Computed values

When a (110)-oriented surface of cesium silver telluride CsAg3Te2 in #12 is calculated with r²SCAN+rVV10, the surface energy is 0.41 J/m2. When CoAsS in #198 is calculated with HSE06, the theoretical least direct gap is 2.09 eV and the theoretical band gap with spin-orbit coupling is 1.72 eV. In the lab, CoAsS (cobaltite, Pca21) shows a band gap of 0.6 eV (298 K). We ran r2SCAN on the Y-In compound YIn7 in #225 and found that its spread of the superconducting gap over the Fermi surface in r2SCAN, with any correction for spin-orbit coupling is 23 %, its London penetration depth without defects in r2SCAN, with any correction for spin-orbit coupling is 42 nm, its coherence length without defects in r2SCAN, with any correction for spin-orbit coupling is 218 nm, its product of λ and the phonons' mean square energy in r2SCAN, with any correction for spin-orbit coupling is 65 meV² and its logarithmic mean energy of the phonons that couple in r2SCAN, with any correction for spin-orbit coupling is 6.3 meV. We ran anisotropic Eliashberg theory in r²SCAN on RhCu4 in I4/m and found that its superconducting temperature by anisotropic Eliashberg theory in r2SCAN, with any correction for spin-orbit coupling is 0.0 K. We ran Ziman's formula (on r²SCAN's electron-phonon coupling, with PBEsol's spin-orbit correction) on the yttrium platinum germanide YPt3Ge in #99 and found that its rise of the phonon-limited resistivity with temperature at 300 K in r2SCAN, with any correction for spin-orbit coupling is 0.350 % per K. When a (001)-oriented surface of Mg-Pd-Ga compound Mg7Pd2Ga2 in #12 is calculated with r2SCAN, the surface energy is 0.79 J/m2. When A15 Ti3Ir in Pm-3n is calculated with r2SCAN, the volume is 15.7 Å³/atom. In experiments on Ti3Ir (Pm-3n), the volume is 15.71 Å³/atom (diffraction). When the gadolinium cobalt boride GdCo4B4 in #137 is calculated with phonons alone in PBEsol, with the spins held in order, at 300 K, the phonon-limited mean free path of electrons at 300 K is 2.2 nm and the phonon-limited resistivity at 300 K is 70.59 μΩ cm. When a (001)-oriented surface of Ca-Zn compound Ca3Zn in #63 is calculated with r2SCAN, the work function is 2.69 eV. When YInO3 in Pnma is calculated with DD-r²SCANH with spin-orbit coupling, the theoretical band gap is 5.32 eV. In experiments on YInO3 (P63cm), the band gap is 3.8 eV (powder, diffuse reflectance edge). We ran r²SCAN+rVV10 on a (20-1)-oriented surface of potassium scandium selenide KSc5Se8 in #12 and found that its ionization energy is 4.81 eV. When the bismuth magnesium telluride Bi4MgTe7 in #164 is calculated with AMSET without the carriers' screening of phonons (r²SCAN's bands fitted to HSE06's, with spin-orbit coupling), the rate at which polar phonons scatter holes in the pure crystal at 600 K is 99.6 per ps.